Formula	Symmetry	System	Theory	Calculated widest gap near the Fermi level [eV]	Calculated gap between filled and empty levels [eV]	experimental value
Sn₂Si₃C₅	#160	Bi replacing Si (Bi_Si) (site 2 of 3), sublattice concentration 1/9	r2SCAN+rVV10	0.562	0.000	-
alpha-Si3N4	P31c	C substituting for N (site 4 of 4), 1 in 16	vdW-DF2	3.345	1.182	undoped Si3N4 (P31c): optical gap = 5.6 eV (powder, diffuse reflectance edge)
SrHBr (strontium hydride bromide)	#129	-	DFT (PBEsol)	3.445	3.445	-
Pb4CdTe5	I4/m	-	DFT (r2SCAN)	0.299	0.299	-